Simulation summary

Crystal & Symmetry & Theory & Remark & Result & experimental value \\
\hline
triclinic FeSb2O6 & P1 & r²SCAN+U & - & maximum local magnetic moment 3.38 μ_B; magnetic polarization J 0.00 T; ferromagnetic stabilization energy relative to the lowest competing magnetic order -1 meV per magnetic atom & - \\
tetragonal Ti2VSb & P42/mmc & DFT (r2SCAN) & - & maximum local magnetic moment 1.79 μ_B; magnetic polarization J 0.00 T; unsigned degree of spin polarisation at EF 0.0 %; ferromagnetic stabilization energy relative to the lowest competing magnetic order -149 meV per magnetic atom & - \\
rhombohedral LiVWCl6 & R3 & r²SCAN+U & the magnetic order is undecided & maximum local magnetic moment 2.53 μ_B; magnetic polarization J 0.36 T; ferromagnetic stabilization energy relative to the lowest competing magnetic order 0.0 meV per magnetic atom & - \\
orthorhombic CrCoP & Pnma & DFT (PBE) & - & maximum local magnetic moment 2.08 μ_B; magnetic polarization J 0.00 T; unsigned degree of spin polarisation at EF 0.0 %; ferromagnetic stabilization energy relative to the lowest competing magnetic order -40 meV per magnetic atom & - \\
rhombohedral NaMnCl3 & R-3 & r²SCAN+rVV10 & - & maximum local magnetic moment 4.44 μ_B; magnetic polarization J 0.00 T; ferromagnetic stabilization energy relative to the lowest competing magnetic order -1 meV per magnetic atom & - \\
tetragonal TiB4F3 & P4/mmm & DFT (PBE) & - & maximum local magnetic moment 1.01 μ_B; magnetic polarization J 0.17 T; unsigned degree of spin polarisation at EF 50 %; ferromagnetic stabilization energy relative to the lowest competing magnetic order 0.0 meV per magnetic atom & - \\
CuAl2Si4O12 & C2 & DFT (r2SCAN) & the magnetic order is undecided & maximum local magnetic moment 0.67 μ_B; magnetic polarization J 0.00 T; ferromagnetic stabilization energy relative to the lowest competing magnetic order 0.0 meV per magnetic atom & - \\
Ni2Fe(CN)6 & P-31m & DFT (r2SCAN) & - & maximum local magnetic moment 1.61 μ_B; magnetic polarization J 0.26 T; ferromagnetic stabilization energy relative to the lowest competing magnetic order 1 meV per magnetic atom & - \\
triclinic BiNiReO6 & P-1 & r²SCAN+U & - & maximum local magnetic moment 1.69 μ_B; magnetic polarization J 0.00 T; ferromagnetic stabilization energy relative to the lowest competing magnetic order -5 meV per magnetic atom & - \\
half-Heusler MnPdSb & - & DFT (r2SCAN) & - & maximum local magnetic moment 4.18 μ_B; magnetic polarization J 0.82 T; unsigned degree of spin polarisation at EF 37 %; ferromagnetic stabilization energy relative to the lowest competing magnetic order 110 meV per magnetic atom & ordered moment = 3.95 μB (half-Heusler, for Mn, spin moment only, XMCD sum rules), net moment = 1.32 μB/atom \\
cubic EuMoN3 & Pm-3m & DFT (PBE) & - & maximum local magnetic moment 6.42 μ_B; magnetic polarization J 1.13 T; unsigned degree of spin polarisation at EF 42 %; ferromagnetic stabilization energy relative to the lowest competing magnetic order 12 meV per magnetic atom & - \\
hexagonal U3Rh2HgZn3 & P-62m & DFT (r2SCAN) & - & maximum local magnetic moment 2.22 μ_B; magnetic polarization J 0.00 T; unsigned degree of spin polarisation at EF 0.0 %; ferromagnetic stabilization energy relative to the lowest competing magnetic order -12 meV per magnetic atom & - \\
rhombohedral RaNiI6 & R-3m & r²SCAN+rVV10 & - & maximum local magnetic moment 0.82 μ_B; magnetic polarization J 0.01 T; unsigned degree of spin polarisation at EF 44 %; ferromagnetic stabilization energy relative to the lowest competing magnetic order 7 meV per magnetic atom & - \\
monoclinic LuScCm2O6 & P21/c & DFT (r2SCAN) & - & maximum local magnetic moment 6.34 μ_B; magnetic polarization J 0.00 T; ferromagnetic stabilization energy relative to the lowest competing magnetic order -10 meV per magnetic atom & - \\
Ba5Rh5Sn & P-6m2 & DFT (r2SCAN) & - & maximum local magnetic moment 0.47 μ_B; magnetic polarization J 0.10 T; unsigned degree of spin polarisation at EF 77 %; ferromagnetic stabilization energy relative to the lowest competing magnetic order 0.0 meV per magnetic atom & - \\
orthorhombic LaCo2SbN & Cmcm & DFT (r2SCAN) & - & maximum local magnetic moment 1.20 μ_B; magnetic polarization J 0.00 T; unsigned degree of spin polarisation at EF 0.0 %; ferromagnetic stabilization energy relative to the lowest competing magnetic order -14 meV per magnetic atom & - \\
triclinic Sc5Hf5Co2Ni7 & P1 & DFT (r2SCAN) & - & maximum local magnetic moment 1.22 μ_B; magnetic polarization J 0.05 T; unsigned degree of spin polarisation at EF 11 %; ferromagnetic stabilization energy relative to the lowest competing magnetic order 8 meV per magnetic atom & - \\
tetragonal FeCuP & P4/nmm & DFT (r2SCAN) & - & maximum local magnetic moment 1.33 μ_B; magnetic polarization J 0.00 T; unsigned degree of spin polarisation at EF 0.0 %; ferromagnetic stabilization energy relative to the lowest competing magnetic order -22 meV per magnetic atom & - \\
PbMoO(BO3) & Pmc21 & DFT (r2SCAN) & - & maximum local magnetic moment 1.13 μ_B; magnetic polarization J 0.00 T & - \\
NaCa4SnSi2 & I4/mcm & DFT (r2SCAN) & - & maximum local magnetic moment 0.05 μ_B; magnetic polarization J 0.02 T; unsigned degree of spin polarisation at EF 42 %; ferromagnetic stabilization energy relative to the lowest competing magnetic order 2 meV per magnetic atom & - \\
orthorhombic VMoCr2Ge & Amm2 & DFT (r2SCAN) & - & maximum local magnetic moment 2.14 μ_B; magnetic polarization J 0.00 T; unsigned degree of spin polarisation at EF 0.0 %; ferromagnetic stabilization energy relative to the lowest competing magnetic order -65 meV per magnetic atom & - \\
monoclinic AgMn2FeO6 & C2/m & r²SCAN+U & - & maximum local magnetic moment 3.96 μ_B; magnetic polarization J 0.00 T; ferromagnetic stabilization energy relative to the lowest competing magnetic order -33.1 meV per magnetic atom & - \\
orthorhombic LaCo4Ni & Cmmm & DFT (r2SCAN) & - & maximum local magnetic moment 1.86 μ_B; magnetic polarization J 0.87 T; unsigned degree of spin polarisation at EF 62 %; ferromagnetic stabilization energy relative to the lowest competing magnetic order 12 meV per magnetic atom & - \\
monoclinic Fe5(OH)3F7 & Cm & r²SCAN+U & the magnetic order is undecided & maximum local magnetic moment 3.45 μ_B; magnetic polarization J 0.25 T; ferromagnetic stabilization energy relative to the lowest competing magnetic order -18 meV per magnetic atom & - \\